Computed values

TaNbW4 (space group Cmmm, orthorhombic), 1/1 superlattice; DFT-PBEsol; electronic density of states near the Fermi level (within about 0.4 eV) 0.476 states/eV per atom
Li2SrTa2O7 (space group I4/mmm, tetragonal); DFT-PBE; cell volume per atom 12.2 Å³ per atom; vs expt.: volume 11.83 Å³/atom (diffraction)
zinc-blende InSb; optB86b-vdW; bulk elastic modulus 40 GPa; vs expt.: bulk modulus 47.4 GPa (zincblende)
Cd4Zn2Se3S3 (space group Pm, monoclinic), 1/1 superlattice; revPBE+D3(BJ); conduction-band effective mass 0.11 m_0
InScSTe2, two-dimensional (2D) nanosheet, 180°-twisted bilayer, S-on-In stacking; PBE+D3(BJ); bilayer binding energy 0.353 J/m2
Bi2S3, two-dimensional (2D) nanosheet; LDA (VWN); calculated band gap 1.01 eV
AlGaPAs (space group P-4m2, tetragonal), 2/2 superlattice; DFT (LDA); hole effective mass (harmonic mean over directions) 0.215 m_0
TaVNb2As2P2 (space group Pmm2, orthorhombic), 1/1 superlattice; PET-OMAD-S (machine-learned potential); bulk elastic modulus 172 GPa
Al2SeS, two-dimensional (2D) nanosheet, bilayer, parallel stacking, Se over Al; SevenNet-l3i5+D3(BJ) (machine-learned potential); bilayer binding energy 0.212 J/m2
Sn2S2TeSe (space group P3m1, trigonal), 1/1 superlattice; DFT-HSE06; calculated band gap 0.00 eV
Ni (space group Fm-3m, cubic); DFT-PBE; magnetization M 0.62 μB/atom; vs expt.: saturation moment per atom 0.605 μB
GeNbCSn (space group P3m1, trigonal); WC; electronic density of states near the Fermi level (within about 0.4 eV) 0.663 states/eV per atom
GaAlN2 (space group Pmn2_1, orthorhombic); DFT-PBE; cell volume per atom 11.2 Å³ per atom
antiperovskite ZnCCo3; DFT-PBE; enthalpy of formation -0.04 eV per atom
HgPbMg2Se4 (space group P3m1, trigonal), 3/3 superlattice; PET-OMAD-S (machine-learned potential); cell volume per atom 29.6 Å³ per atom
W6ReMo (space group P2/m), 2 + 2 superlattice; PW91; enthalpy of formation 0.02 eV per atom
fcc Sn; DFT (LDA); directionally averaged bare plasma frequency 10.48 eV; ρ0λ averaged over transport directions 6.741 10⁻¹⁶ Ω m²
Hg4S3Se (space group Amm2, orthorhombic); DFT-PBE (remark: doubtful); cell volume per atom 28.0 Å³ per atom
Li2VSe2 (space group Fmm2, orthorhombic); DFT-PBEsol; a 8.124 angstrom; lattice parameter b 8.386 angstrom; c lattice constant 11.74 angstrom; density 3.700 g/cc; mean distance to the closest neighbouring atom 2.503 angstrom; average distance from Se to its 6 nearest neighbors 2.530 angstrom
cubic BaTiO3; rigid-ion Morse (force field); cell volume per atom 12.8 Å³ per atom; vs expt.: volume 12.89 Å³/atom (diffraction)
FeCo2BSn (space group P4/mmm, tetragonal); DFT-r2SCAN; magnetization M 0.77 μB/atom
NiPdGeSi (space group Pm), 1 + 1 superlattice; DFT-PBE; electronic density of states near the Fermi level (within about 0.4 eV) 0.323 states/eV per atom
HfZr3N4 (space group Cmmm, orthorhombic); MACE-MPA-0 (machine-learned potential); cell volume per atom 12.1 Å³ per atom
VAsBr, two-dimensional (2D) nanosheet; LDA (VWN); magnetization M 0.18 μB/atom